Computed values

* GeSi$_{2}$N$_{4}$ (No. 74), neutral Ge-on-Si antisite defect (4-fold site), 28-site supercell: TPSS computed width of the largest electronic gap close to E$_{F}$ 2.200 eV, computed gap between the highest occupied and lowest unoccupied levels 2.200 eV
* Pb2ZrTiO6 (P4mm), P substituting for O (next to 1 Zr), 16.7% P: PBE computed width of the largest electronic gap close to E$_{F}$ 0.798 eV, computed gap between the highest occupied and lowest unoccupied levels 0.000 eV
* SnZrS$_{2}$Se$_{2}$ (No. 156): rev-vdW-DF2 computed width of the largest electronic gap close to E$_{F}$ 0.517 eV, computed gap between the highest occupied and lowest unoccupied levels 0.517 eV
* MoWSe4 (P-3m1), As substituting for Se (site 2 of 4), 1 in 24: LDA computed width of the largest electronic gap close to E$_{F}$ 0.330 eV, computed gap between the highest occupied and lowest unoccupied levels 0.000 eV [measured: Mo0.5W0.5Se2 (monolayer, P63/mmc): optical gap 1.57 eV (monolayer, 300 K, photoluminescence)]
* AlB$_{5}$N$_{6}$ (No. 8): GFN1-xTB (tight binding) computed width of the largest electronic gap close to E$_{F}$ 3.518 eV, computed gap between the highest occupied and lowest unoccupied levels 3.518 eV
* GaAl$_{3}$O$_{6}$ (No. 146), Si on the Al site (site 1 of 3), with 8.33% silicon: PBE computed width of the largest electronic gap close to E$_{F}$ 3.879 eV, computed gap between the highest occupied and lowest unoccupied levels 0.000 eV [measured: GaAl3O6 (alloy, R-3c): band gap 7.88 eV (film, XPS energy-loss onset)]
* In$_{3}$Ga$_{2}$P$_{4}$As (No. 8), neutral As-on-P antisite defect (site 4 of 4), 30-site supercell: HSE06@PBE computed width of the largest electronic gap close to E$_{F}$ 1.230 eV, computed gap between the highest occupied and lowest unoccupied levels 1.230 eV
* RbLaS2 (R-3m): PBE0 computed width of the largest electronic gap close to E$_{F}$ 4.381 eV, computed gap between the highest occupied and lowest unoccupied levels 4.381 eV [measured: RbLaS2 (R-3m): optical gap 3.84 eV (at room temperature, from photoluminescence excitation spectra, on an Eu-doped single crystal)]